Computed values

According to GGA-PBEsol, zinc-blende BeS [F4̄3m, #216] has a formation energy of -1.12 eV/atom. In experiments on it, the formation enthalpy is -233 kJ/mol (298 K, thermochemical tables).
At the GGA-PBEsol level, a 2D slab of Ti₃SnS₈ shows a work function of 6.02 eV.